| formula | symmetry | system | theory | calculated lowest direct band-gap energy E_dir [eV] | measured |
|---|---|---|---|---|---|
| cubic GeSi7 | P-43m | -0.75% biaxial strain in the (001) plane | GW (G0W0 from PBE) | 0.788 | - |
| SnSiGe2 | I-42d | +2% uniaxial strain along [001], other dimensions held | B3PW91 | 0.888 | - |
| ZnTe | F-43m | +2.4% biaxial strain in the (001) plane | PBE0 | 2.290 | unstrained ZnTe (F-43m): band gap = 2.26 eV |
| InScN2 | Cm | - | GW (G0W0 from PBEsol) | 2.268 | - |
| MoSeTe | P-6m2 | -0.75% biaxial strain in the (0001) plane | HSE06@PBE | 1.329 | - |
| tetragonal SrSnTi2O6 | I-42m | - | mBJ | 1.659 | - |
| monoclinic Cs2HfS3 | P2_1/m | - | HSE06@PBE | 2.548 | - |
| rhombohedral MgGeO3 | R32 | - | PW91 | 3.162 | MgGeO3 (Pbca): optical gap = 5.68 eV (polycrystal, 295 K, diffuse reflectance) |